DFT results

* TaSSe, 2D sheet: r2SCAN D(E) averaged from about 0.2 eV below to about 0.2 eV above EF 0.561 states/eV per atom
* CuBiTeSe [Pmc21], +3% biaxial strain in the (100) plane: PBEsol (remark: doubtful) D(E) averaged from about 0.2 eV below to about 0.2 eV above EF 0.230 states/eV per atom
* PtCu4 [R-3m, No. 166]: MS2 D(E) averaged from about 0.2 eV below to about 0.2 eV above EF 0.339 states/eV per atom
* Pt2Mo-type MoNi2 [Immm, No. 71]: PBEsol D(E) averaged from about 0.2 eV below to about 0.2 eV above EF 0.706 states/eV per atom, average Fermi velocity 3.875 10⁵ m/s
* CoGe [R-3m, No. 166], -0.5% biaxial strain in the (11-20) plane: PBEsol D(E) averaged from about 0.2 eV below to about 0.2 eV above EF 0.819 states/eV per atom, average Fermi velocity 3.474 10⁵ m/s, spin polarization ratio near the Fermi energy -17.67 %, largest atomic spin magnetic moment 0.219 μ_B, strain energy Es 0.618 meV per atom, half-trace of the in-plane stress tensor (compression negative) -1.359 GPa
* In2Ag3Bi2 [C2/m, No. 12]: r2SCAN D(E) averaged from about 0.2 eV below to about 0.2 eV above EF 0.347 states/eV per atom
* CdI2-type PtSe2: r2SCAN D(E) averaged from about 0.2 eV below to about 0.2 eV above EF 0.195 states/eV per atom
* rutile MoO2 [P4_2/mnm, No. 136]: r2SCAN D(E) averaged from about 0.2 eV below to about 0.2 eV above EF 0.197 states/eV per atom, spin polarization ratio near the Fermi energy 99.99 %, largest atomic spin magnetic moment 1.853 μ_B
* FeBi2Se4, sheet, +3% biaxial strain in its plane: LDA (remark: doubtful) D(E) averaged from about 0.2 eV below to about 0.2 eV above EF 0.868 states/eV per atom
* CoNiAl2 [P4/mmm, No. 123], at 4 GPa: r2SCAN D(E) averaged from about 0.2 eV below to about 0.2 eV above EF 0.509 states/eV per atom, average Fermi velocity 4.046 10⁵ m/s
* Ru3Ir [Pmm2]: r²SCAN+rVV10 D(E) averaged from about 0.2 eV below to about 0.2 eV above EF 0.797 states/eV per atom
* rock-salt NbC [Fm-3m]: LAK D(E) averaged from about 0.2 eV below to about 0.2 eV above EF 0.356 states/eV per atom, average Fermi velocity 8.473 10⁵ m/s
* Ta3WC4 [R-3m], at 20 GPa: PBE+rVV10L D(E) averaged from about 0.2 eV below to about 0.2 eV above EF 0.318 states/eV per atom
* NbTi3Si4 [Pmmm, No. 47]: PBEsol D(E) averaged from about 0.2 eV below to about 0.2 eV above EF 0.580 states/eV per atom
* rock-salt AlSb [Fm-3m]: revTPSS D(E) averaged from about 0.2 eV below to about 0.2 eV above EF 0.554 states/eV per atom, average Fermi velocity 8.952 10⁵ m/s, ΔE relative to the ZB phase 129.8 meV per atom
* YRe2SiC [Cmcm], +2% biaxial strain in the (001) plane, other dimensions held: PBE D(E) averaged from about 0.2 eV below to about 0.2 eV above EF 0.487 states/eV per atom, strain energy Es 17.23 meV per atom, half-trace of the in-plane stress tensor (compression negative) 8.482 GPa
* K2CoPtF6 [P4/mmm, No. 123]: r2SCAN (remark: doubtful: a missing or small moment may come from starting with too little spin, or none) D(E) averaged from about 0.2 eV below to about 0.2 eV above EF 0.574 states/eV per atom, spin polarization ratio near the Fermi energy -73.38 %
* CoPt3Al6 [P3m1], +2.4% biaxial strain in the (0001) plane: PBE D(E) averaged from about 0.2 eV below to about 0.2 eV above EF 0.363 states/eV per atom, strain energy Es 14.71 meV per atom, half-trace of the in-plane stress tensor (compression negative) 5.944 GPa
* Hf2Nb2TaC5 [R3m, No. 160]: PBEsol D(E) averaged from about 0.2 eV below to about 0.2 eV above EF 0.295 states/eV per atom
* LiMo3S6 [P-3m1, No. 164], on the lattice of LiMo3Se6: r²SCAN+rVV10 D(E) averaged from about 0.2 eV below to about 0.2 eV above EF 0.579 states/eV per atom
* PdNi5 [P-6m2, No. 187]: revPBE D(E) averaged from about 0.2 eV below to about 0.2 eV above EF 2.068 states/eV per atom, spin polarization ratio near the Fermi energy -82.39 %, largest atomic spin magnetic moment 0.730 μ_B
* CoP4 [Immm]: SCAN D(E) averaged from about 0.2 eV below to about 0.2 eV above EF 0.437 states/eV per atom
* MnFeAs2O6 [Cm, No. 8]: PBE D(E) averaged from about 0.2 eV below to about 0.2 eV above EF 0.296 states/eV per atom, spin polarization ratio near the Fermi energy -51.91 %, largest atomic spin magnetic moment 3.585 μ_B
* HfSiTe [P4/nmm, No. 129], -3% uniaxial strain along [110]: LDA D(E) averaged from about 0.2 eV below to about 0.2 eV above EF 0.208 states/eV per atom
* B1 HfC: PBEsol D(E) averaged from about 0.2 eV below to about 0.2 eV above EF 0.143 states/eV per atom, VRH shear modulus G 193.0 GPa, Young's modulus (Voigt–Reuss–Hill average) 461.9 GPa, second-order elastic constant C11 550.4 GPa, second-order elastic constant C12 105.6 GPa, second-order elastic constant C44 175.5 GPa; vs experiment: shear modulus 186 GPa (average shear modulus), Young's modulus 421 GPa (298 K), C11 500 GPa, C12 114 GPa (B1 NaCl, 298 K), C44 180 GPa (B1 NaCl, 298 K)
* W2AuAl5 [P4/mmm, No. 123], at 15 GPa: PBEsol D(E) averaged from about 0.2 eV below to about 0.2 eV above EF 0.189 states/eV per atom
* HfAl [P4/mmm], on the lattice of TiAl: rSCAN D(E) averaged from about 0.2 eV below to about 0.2 eV above EF 0.652 states/eV per atom, average Fermi velocity 5.691 10⁵ m/s
* 3C-Ag: PBEsol D(E) averaged from about 0.2 eV below to about 0.2 eV above EF 0.263 states/eV per atom, average Fermi velocity 14.16 10⁵ m/s
* NbWO4 [I-4m2], +1.6% biaxial strain in the (001) plane: r2SCAN D(E) averaged from about 0.2 eV below to about 0.2 eV above EF 0.247 states/eV per atom, strain energy Es 13.65 meV per atom, half-trace of the in-plane stress tensor (compression negative) 11.96 GPa
* NiIrCu [I4mm], at 3 GPa: r²SCAN+rVV10 D(E) averaged from about 0.2 eV below to about 0.2 eV above EF 1.224 states/eV per atom, average Fermi velocity 2.759 10⁵ m/s
* rock-salt CrN [Fm-3m]: revPBE (remark: not the ground state) D(E) averaged from about 0.2 eV below to about 0.2 eV above EF 1.212 states/eV per atom, average Fermi velocity 2.314 10⁵ m/s, spin polarization ratio near the Fermi energy 65.17 %, largest atomic spin magnetic moment 2.054 μ_B; vs experiment: ordered moment 2.4 μB (for Cr, in the orthorhombic phase below the Néel point, by neutron diffraction)
* rutile VO2 [P4_2/mnm, No. 136], +0.8% biaxial strain in the (100) plane: PBEsol D(E) averaged from about 0.2 eV below to about 0.2 eV above EF 0.508 states/eV per atom, spin polarization ratio near the Fermi energy 88.43 %, largest atomic spin magnetic moment 1.027 μ_B, strain energy Es 1.042 meV per atom, half-trace of the in-plane stress tensor (compression negative) 2.440 GPa